crystal, space group, system, functional, remark, result, measured
MgAs₂O₆, P4̄2₁m, -, B1WC, -, theoretical smallest direct gap 1.752 eV, -
silicon diselenide, P6₃/mmc, -, rev-vdW-DF2, -, volume 20.4 Å³ per atom, SiSe2 (Ibam): volume 28.28 Å³/atom (diffraction)
TlLiKAs, R3m, -, GGA-PBEsol, -, elastic Debye temperature 169.1 K, -
MnLaGe, P4/nmm, -, DFT-LDA, -, volume 19.7 Å³ per atom, -
gallium, R3̄m, -0.75% biaxial strain in the (0001) plane, PET-MAD-S 1.6 (machine-learned potential), -, "energy relative to the unstrained cell 0.852 meV/atom; mean in-plane stress, positive in tension -0.862 GPa", -
GaAlNb₆, Pm3̄, -, PBEsol+DMFT, -, largest lasting moment of a d shell in the paramagnet 0.185 μB; largest instantaneous moment of a d shell 1.738 μB; mass enhancement of the quasiparticles 1.135, -
Pt2RhAl3, P4/mmm, -, BEEF-vdW, -, density of states within about 0.2 eV of the Fermi level 0.440 states/eV per atom, -
Pt₃ZrSe₅Te₃, P3m1, -, PET-OMAD-S (machine-learned potential), doubtful: it includes the strain energy of another functional's geometry, formation energy -0.51 eV per atom, -
W₈Ta₂Hf, C2/m, -, PET-MAD-S 1.6 (machine-learned potential), without LO-TO splitting, highest zone-center phonon 188 cm⁻¹, -
wolframite-type magnesium molybdate, -, -, rMGGAC, doubtful, hole mass (harmonic mean over directions) 2.973 m_e, -
Fe₅Co, Amm2, on the lattice of CoNi5, r²SCAN, -, density of states within about 0.2 eV of the Fermi level 0.691 states/eV per atom; spin polarisation near the Fermi level -65.33 %; largest spin moment on one atom 2.760 μB, -
In₄Sb, P3̄m1, -, TM, -, volume 25.4 Å³ per atom, -